Computed values

HfZr2S3Se3 (space group Cm) / HSE06+D3(BJ) / calculated minimum vertical band gap 1.628 eV
SbH3 (space group Ama2) / HSE06+D3(BJ) / calculated minimum vertical band gap 4.087 eV
C10H10I2CdN6O2 (space group P-1) / DD-r2SCANH / calculated minimum vertical band gap 4.069 eV
Sc2InSbO6 (space group R3), on the lattice of Sc2BiSbO6 / hybrid DFT (HSE06) / calculated minimum vertical band gap 3.238 eV
post-perovskite MgGeO3 (space group Cmcm) / RS-DDH / calculated minimum vertical band gap 5.538 eV / median optical transition energy 13.78 eV [observed: MgGeO3 (Pbca): optical gap = 5.68 eV (polycrystal, 295 K, diffuse reflectance)]
Rh2O3(II)-type In2O3, +2.4% shear strain between [001] and [010] / DFT-PBEsol / calculated minimum vertical band gap 0.887 eV [observed: unstrained In2O3 (cubic, Ia-3): band gap = 2.8 eV]
Lu2Si2S7 (space group C2/m) / B3PW91 / calculated minimum vertical band gap 3.469 eV
Ca2ZrO4 (space group I4/mmm) / LAK / calculated minimum vertical band gap 4.116 eV
Sn2PtS3Se3 (space group P3m1), at 1.5 GPa / HSE06+D3 / calculated minimum vertical band gap 1.973 eV
Ca3SiO (space group Imma), +2% uniaxial strain along [100] / GW (G0W0@r2SCAN) / calculated minimum vertical band gap 0.891 eV [observed: unstrained Ca3SiO (Imma): band gap = 0.87 eV (powder, diffuse reflectance)]
C8H26Al2N4 (space group P-1) / r2SCAN+D3(BJ) (remark: doubtful: the cell isn't fully relaxed) / calculated minimum vertical band gap 4.217 eV
C4F12O5Sb2 (space group C2/c) / DD-PBE0 / calculated minimum vertical band gap 9.569 eV
KTlCdSnTe4 (space group I222) / revTPSS / calculated minimum vertical band gap 1.206 eV
MgPb3Se3Te (space group Pmm2) / B1WC / calculated minimum vertical band gap 0.727 eV / median optical transition energy 3.262 eV
scheelite YNbO4, +2% biaxial strain in the (001) plane / LC-ωPBE / calculated minimum vertical band gap 11.16 eV / median optical transition energy 15.76 eV [observed: unstrained YNbO4 (C2/c): band gap = 4.4 eV (transmittance)]
C3ClN (space group P21/m), at 4.5 GPa / DSH / calculated minimum vertical band gap 5.626 eV
HfPtO4 (space group I41md) / HSE06+D3 / calculated minimum vertical band gap 2.866 eV
C14H24Sn2 (space group C2/m) / GW (G0W0@r2SCAN) / calculated minimum vertical band gap 7.515 eV
HfGeN2O (space group Cc) / DFT-PBEsol / calculated minimum vertical band gap 3.417 eV
Ge6SnSe8 (space group R-3), +3.6% shear strain between [1-100] and [0001] / LAK / calculated minimum vertical band gap 0.718 eV
Ga2Al6N6AsP (space group Cm), +3% uniaxial strain along [100], other dimensions held / hybrid DFT (HSE06) / calculated minimum vertical band gap 0.208 eV
Li7TaO6 (space group R3), +1% biaxial strain in the (10-10) plane, other dimensions held / GW (G0W0@r2SCAN) / calculated minimum vertical band gap 7.236 eV
Sr3TiPbO7 (space group I4mm) / r2SCAN+rVV10 / calculated minimum vertical band gap 2.414 eV
CdSnAsSb (space group Cc) / mBJ (remark: doubtful: the gap is so narrow that the bands may be crossed or inverted) / calculated minimum vertical band gap 0.117 eV